First-principles data

When RbIrS2 (P-3m1) is calculated with MACE-MPA-0+D3(BJ) (machine-learned potential) (remark: without LO-TO splitting), the highest zone-center phonon frequency is 348 cm-1. When Ni2AuIn4 (R-3m, no. 166) is calculated with DFT (PBEsol), the elastic constant C33 is 141.6 GPa, the elastic constant C44 is 45.78 GPa, the Poisson's ratio (Hill average) is 0.362, the longitudinal speed of sound in a polycrystal is 3.760 km/s, the transverse speed of sound in a polycrystal is 1.751 km/s and the elastic Debye temperature is 218.7 K. When C4N5S3 (P-1, no. 2) is calculated with HSE06+D3(BJ), the volume is 13.5 Å³/atom. When it is measured, the volume is 14.26 Å³/atom (293 K, diffraction). We ran DFT-LDA on C14H8N2Se3 (Pca21, no. 29) and found that its mean electron effective mass is 2.95 m_e. When Ti2Sb2TeSe (Imm2, no. 44) (at a pressure of 0.5 GPa) is calculated with DFT (PBEsol), the volume is 21.3 Å³/atom. When Sr3SiS (Pm-3m, no. 221) is calculated with HSE06 hybrid DFT, the volume is 34.6 Å³/atom. We ran DFT-LDA on Se (C2/m, no. 12) (at a pressure of 8 GPa) (remark: doubtful: the k-mesh, or the interpolation on it, may be too coarse) and found that its volume is 20.0 Å³/atom. Experimentally, Se (P21/c) at ambient pressure has a volume of 29.25 Å³/atom (150 K, diffraction). When Ag2SbGaTe4 (C2, no. 5) is calculated with HSE06 hybrid DFT, the theoretical band gap is 0.88 eV. We ran PET-OMat-S (machine-learned potential) on Mn6CN2 (P-31m) (at 10 GPa) and found that its volume is 9.2 Å³/atom. We ran WC on NpF3 (P63/m, no. 176) and found that its net magnetic moment is 1.00 μB/atom. When TiTa2MoO6 (R3, no. 146) is calculated with MS-PBEl, the density of states within about 0.2 eV of the Fermi level is 0.235 states/eV per atom, the spin polarisation near the Fermi level is 84.97 % and the largest spin moment on one atom is 0.929 μB. When MgAl2O4 spinel (Fd-3m) (-0.75% uniaxial strain along [111]) is calculated with MACE-MPA-0 (machine-learned potential), the energy relative to the unstrained cell is 0.577 meV/atom and the uniaxial stress, positive in tension is -2.536 GPa.